Calculated properties

Compound  Space group  System  Theory  Result  measured
C₄H₆N₄O₃S₂  P1̄, triclinic  -1.5% biaxial strain parallel to (100)  r²SCAN+D3(BJ)  cell parameter a 5.330 Å; lattice parameter b 8.684 Å; c-axis length 9.095 Å; D_calc 1.877 g/cc; average nearest-neighbor distance 1.223 Å; shortest H–X distance (X in the first shell) 1.021 Å  C4H6N4O3S2 (P-1): a = 5.282, b = 8.929, c = 9.352 Å (single crystal, 100 K, single-crystal X-ray diffraction, on the paper's own axes)
2H-VS2  P63/mmc  -  rev-vdW-DF2  cell parameter a 3.158 Å; c-axis length 11.84 Å; D_calc 3.737 g/cc; average nearest-neighbor distance 2.350 Å; shortest S–X distance (X in the first shell) 2.350 Å; longest S bond length in the first coordination shell 2.350 Å  -
CuC₂N₃ (copper(I) dicyanamide)  Cmcm, orthorhombic  -  r²SCAN+D3(BJ)  cell parameter a 3.371 Å; lattice parameter b 5.793 Å; c-axis length 15.58 Å; D_calc 2.829 g/cc; average nearest-neighbor distance 1.293 Å; shortest Cu–X distance (X in the first shell) 1.797 Å  a = 3.563, b = 6.111, c = 15.259 Å (293 K, powder X-ray diffraction, on the paper's own axes)
Pb₆STe₅  C2/m, monoclinic  +1% biaxial strain parallel to (010)  r2SCAN meta-GGA  cell parameter a 23.88 Å; lattice parameter b 4.526 Å; c-axis length 7.968 Å; D_calc 7.824 g/cc; average nearest-neighbor distance 3.181 Å; shortest S–X distance (X in the first shell) 3.075 Å  -
Br₃IK₂Mg  Immm, orthorhombic  under 1.5 GPa pressure  r2SCAN meta-GGA  cell parameter a 5.187 Å; lattice parameter b 5.586 Å; c-axis length 16.16 Å; D_calc 3.328 g/cc; average nearest-neighbor distance 2.785 Å; mean K-site bond distance (CN = 9) 3.626 Å  -
BiSe₂ (bismuth diselenide)  C2/m, monoclinic  uniaxial strain ε = -3.6% along [010]  HSE06+D3  cell parameter a 16.87 Å; lattice parameter b 4.008 Å; c-axis length 12.27 Å; D_calc 7.445 g/cc; average nearest-neighbor distance 2.591 Å; shortest Bi–X distance (X in the first shell) 2.709 Å  -
ordered Sn₀.₅Si₀.₃Ge₀.₂  Cm, monoclinic  -  r2SCAN meta-GGA  cell parameter a 22.22 Å; lattice parameter b 4.250 Å; c-axis length 6.081 Å; D_calc 4.941 g/cc; average nearest-neighbor distance 2.530 Å; conventional-cell β 105.6 °  -
AgAl₄IrSc₂  Amm2, orthorhombic  -0.5% biaxial strain parallel to (010)  r2SCAN meta-GGA  cell parameter a 6.770 Å; lattice parameter b 4.213 Å; c-axis length 9.772 Å; D_calc 5.933 g/cc; average nearest-neighbor distance 2.596 Å; shortest Sc–X distance (X in the first shell) 2.737 Å  -
ordered PbGe₀.₇₅Sn₀.₂₅  Amm2, orthorhombic  under 1 GPa pressure  r2SCAN meta-GGA  cell parameter a 4.467 Å; lattice parameter b 9.023 Å; c-axis length 12.96 Å; D_calc 7.407 g/cc; average nearest-neighbor distance 2.686 Å; mean Pb-site bond distance (CN = 4) 2.838 Å  -
ordered Hf₀.₅Ti₀.₅VSi₂  Pmmm, orthorhombic  -  r2SCAN meta-GGA  cell parameter a 3.514 Å; lattice parameter b 4.304 Å; c-axis length 7.562 Å; D_calc 6.397 g/cc; average nearest-neighbor distance 2.558 Å  -
C5H12O4  I-4  at 8 GPa  HSE06+D3  cell parameter a 5.776 Å; c-axis length 7.544 Å; D_calc 1.796 g/cc; average nearest-neighbor distance 1.071 Å; shortest O–X distance (X in the first shell) 0.993 Å; longest O bond length in the first coordination shell 0.993 Å  C5H12O4 (I-4) at ambient pressure: a = 6.087, c = 8.496 Å (15 K, diffraction)
AgBr₂CsI  I4/mmm, tetragonal  -  r2SCAN meta-GGA  cell parameter a 7.780 Å; c-axis length 11.45 Å; D_calc 5.055 g/cc; average nearest-neighbor distance 2.946 Å  -
AsBa₂BiZn  P2₁/m, monoclinic  -2% biaxial strain parallel to (010)  HSE06 hybrid DFT  cell parameter a 7.839 Å; lattice parameter b 4.753 Å; c-axis length 9.911 Å; D_calc 5.858 g/cc; average nearest-neighbor distance 2.766 Å; shortest Bi–X distance (X in the first shell) 2.801 Å  -
SbSc₄Te₄  C2/m, monoclinic  uniaxial strain ε = -2% along [001]  r2SCAN meta-GGA  cell parameter a 13.79 Å; lattice parameter b 4.160 Å; c-axis length 9.987 Å; D_calc 5.400 g/cc; average nearest-neighbor distance 2.906 Å; shortest Te–X distance (X in the first shell) 2.891 Å  -
α-CO  P213  at 1.5 GPa  HSE06+D3  cell parameter a 5.216 Å; D_calc 1.311 g/cc; average nearest-neighbor distance 1.130 Å; shortest C–X distance (X in the first shell) 1.130 Å; longest C bond length in the first coordination shell 1.130 Å; relative volume variation -19.56 %  CO (P213) at ambient pressure: a = 5.64 Å (X-ray diffraction); CO (solid, P213) at ambient pressure: density = 1.05 g/cm³ (corrected to 0 K)
SrAg2GeS4  Pmn21  +3% biaxial strain in the (100) plane  HSE06 hybrid DFT  cell parameter a 8.850 Å; lattice parameter b 6.854 Å; c-axis length 6.688 Å; D_calc 4.128 g/cc; average nearest-neighbor distance 2.391 Å; shortest S–X distance (X in the first shell) 2.207 Å  unstrained SrAg2GeS4 (tetragonal, I-42m): density = 4.688 g/cm³ (calculated from X-ray cell)
ordered Si₀.₃₇₅Ge₀.₆₂₅  R3m, rhombohedral  +1.5% biaxial strain parallel to (0001)  HSE06 hybrid DFT  cell parameter a 4.006 Å; c-axis length 38.45 Å; D_calc 4.170 g/cc; average nearest-neighbor distance 2.415 Å; shortest Ge–X distance (X in the first shell) 2.407 Å; longest Ge bond length in the first coordination shell 2.463 Å  -
Bi₂GeO₅  Cmc2₁, orthorhombic  -3% biaxial strain parallel to (001)  r2SCAN meta-GGA  cell parameter a 15.26 Å; lattice parameter b 5.356 Å; c-axis length 5.497 Å; D_calc 8.436 g/cc; average nearest-neighbor distance 1.959 Å; shortest Ge–X distance (X in the first shell) 1.719 Å  Bi2GeO5 (Cmc21): a = 15.667, b = 5.493, c = 5.376 Å (diffraction, on the paper's own axes)
Ba₂As₂O₇ (barium pyroarsenate)  C2/m, monoclinic  -  r2SCAN meta-GGA  cell parameter a 7.734 Å; lattice parameter b 10.39 Å; c-axis length 5.118 Å; D_calc 4.394 g/cc; average nearest-neighbor distance 1.864 Å; conventional-cell β 99.46 °  -
Sc₂Te₃ (scandium sesquitelluride)  Fddd, orthorhombic  +0.5% biaxial strain parallel to (100)  HSE06 hybrid DFT  cell parameter a 8.277 Å; lattice parameter b 11.77 Å; c-axis length 24.90 Å; D_calc 5.176 g/cc; average nearest-neighbor distance 2.904 Å; shortest Te–X distance (X in the first shell) 2.900 Å  Sc2Te3 (Fddd): a = 8.222, b = 11.629, c = 24.608 Å (298 K, diffraction, on the paper's own axes); unstrained Sc2Te3 (phase not stated): density = 5.29 g/cm³
CoPd₄Zn  P4/mmm, tetragonal  -  DFT (PBEsol)  cell parameter a 2.756 Å; c-axis length 10.79 Å; D_calc 11.15 g/cc; average nearest-neighbor distance 2.587 Å; shortest Co–X distance (X in the first shell) 2.573 Å; longest Co bond length in the first coordination shell 2.756 Å  -
Pd3Bi2Se2  C2/m  -1.5% uniaxial strain along [001]  r2SCAN meta-GGA  cell parameter a 11.87 Å; lattice parameter b 8.565 Å; c-axis length 8.357 Å; D_calc 9.539 g/cc; average nearest-neighbor distance 2.568 Å; shortest Bi–X distance (X in the first shell) 2.777 Å  Pd3Bi2Se2 (C2/m): a = 11.748, b = 8.433, c = 8.422 Å (293 K, X-ray powder diffraction, on the paper's own axes)
Hf3ZrS5Te3  P3m1  +0.8% biaxial strain in the (0001) plane  r²SCAN+D3(BJ)  cell parameter a 3.773 Å; c-axis length 24.92 Å; D_calc 6.325 g/cc; average nearest-neighbor distance 2.632 Å; shortest S–X distance (X in the first shell) 2.530 Å; longest S bond length in the first coordination shell 2.571 Å  -
TiS (titanium(II) sulfide)  P6̄m2, hexagonal  under 4 GPa pressure  r2SCAN meta-GGA  cell parameter a 3.235 Å; c-axis length 3.197 Å; D_calc 4.581 g/cc; average nearest-neighbor distance 2.458 Å; shortest S–X distance (X in the first shell) 2.458 Å; longest S bond length in the first coordination shell 2.458 Å  TiS (P-6m2) at ambient pressure: a = 3.287, c = 3.21 Å (powder); TiS (P63/mmc) at ambient pressure: density = 4.57 g/cm³ (x-ray)